Calculations on Bi2Ag2CaLi2 (space group R-3m) with PET-OMAD-S (machine-learned potential) (remark: without LO-TO splitting) yield an ω_max(Γ) of 317 cm-1.

With optB88-vdW, we obtain for CoPb2O2Cl2 (space group I4/mmm) a net magnetization of 0.34 μB/atom.

With HSE, we obtain for BiSrO3 (space group P2_1/c) a cell parameter a of 5.942 Å, a unit-cell edge length b of 6.113 Å, a lattice parameter c of 10.35 Å, a ρ of 7.423 g/cm^3, a mean nearest-neighbour distance of 2.211 Å and an angle β between the conventional lattice vectors a and c of 124.9 deg. Experimentally, it has a = 5.948 Å (diffraction refinement in P21/n, on the paper's own axes).

With WC, we obtain for MnPtS2 (space group R-3m) a net magnetization of 0.47 μB/atom.

Calculations on Pb2GaIn9 (space group P4/mmm) ((010) in-plane biaxial strain of +1.5%, no out-of-plane cell relaxation) with BEEF-vdW yield a density of electronic states g(E) within roughly 0.4 eV on either side of the Fermi level of 0.509 states/eV per atom, a strain energy of 3.017 meV/atom and a ⟨σ_∥⟩ (tension positive) of 1.036 GPa.

Calculations on HfIn2Cl6 (space group P-3m1) with SCAN+rVV10 yield a hole effective mass (harmonic mean over directions) of 0.896 m_0.

Calculations on Ni2Se3S (space group C2/m) (+0.75% biaxial strain parallel to (010)) with r²SCAN+D3(BJ) yield a mean atomic volume of 17.4 Å³ per atom.

With r²SCAN, we obtain for Hg2Zn3S4Se (space group I-4m2) a m_e* of 0.11 m_0.